First-principles data

## hexagonal Al2Sc6Ba7O19 (#194)
DFT-r2SCAN results
volume: 15 Å³ per atom
experiment: volume = 15.13 Å³/atom (diffraction)

## rhombohedral AlPd2Sr (#166)
DFT-r2SCAN results
volume: 22 Å³ per atom

## monoclinic ScIBr2 (#12)
r2SCAN+rVV10 results
volume: 33 Å³ per atom

## orthorhombic CdBiSe2Br (#62)
r2SCAN+rVV10 results
volume: 27 Å³ per atom
experiment: volume = 27.14 Å³/atom (293 K, diffraction)

## rhombohedral Co3Y4 (#166)
DFT-r2SCAN results
volume: 22 Å³ per atom

## orthorhombic La3BC2F2 (#62)
DFT-r2SCAN results
volume: 18 Å³ per atom

## tetragonal In2Y2Ba (#127)
DFT-r2SCAN results
volume: 31 Å³ per atom

## tetragonal Pd4MgCa2As3 (#115)
DFT-r2SCAN results
volume: 19 Å³ per atom

## tetragonal Pt5TiSi (#123)
DFT-r2SCAN results
volume: 15 Å³ per atom

## La2SnBi5 (Cmmm)
r2SCAN+rVV10 results
volume: 30 Å³ per atom

## monoclinic WMnMg2O6 (#14)
r2SCAN+U results
volume: 11 Å³ per atom

## hexagonal MoSc6As2 (#189)
DFT-r2SCAN results
volume: 21 Å³ per atom

## Ni2RhSe2 (P-1)
DFT-r2SCAN results
volume: 15 Å³ per atom

## orthorhombic Ga5Co2Ba (#71)
DFT-r2SCAN results
volume: 19 Å³ per atom

## orthorhombic NbBi2CaO8 (#65)
DFT-r2SCAN results
volume: 14 Å³ per atom

## K2AgSnF8 (P-1)
DFT-r2SCAN results
volume: 17 Å³ per atom

## orthorhombic U2CrSrN5 (#71)
DFT-r2SCAN results
volume: 13 Å³ per atom

## Ca2Au7Ge (P-4m2)
DFT-r2SCAN results
volume: 21 Å³ per atom

## orthorhombic Co2Y7Se2 (#44)
DFT-r2SCAN results
volume: 25 Å³ per atom

## triclinic In3Cu7 (#2)
DFT-r2SCAN results
volume: 14 Å³ per atom
experiment: volume = 14.67 Å³/atom (diffraction)

## monoclinic BiSr3LiO6 (#15)
DFT-r2SCAN results
volume: 15 Å³ per atom

## tetragonal Eu2RbCsSb2 (#99)
r2SCAN+rVV10 results
volume: 44 Å³ per atom

## tetragonal Pt12Fe3W (#123)
DFT-r2SCAN results
volume: 15 Å³ per atom

## orthorhombic Pa2NaCl11 (#72)
r2SCAN+rVV10 results
volume: 35 Å³ per atom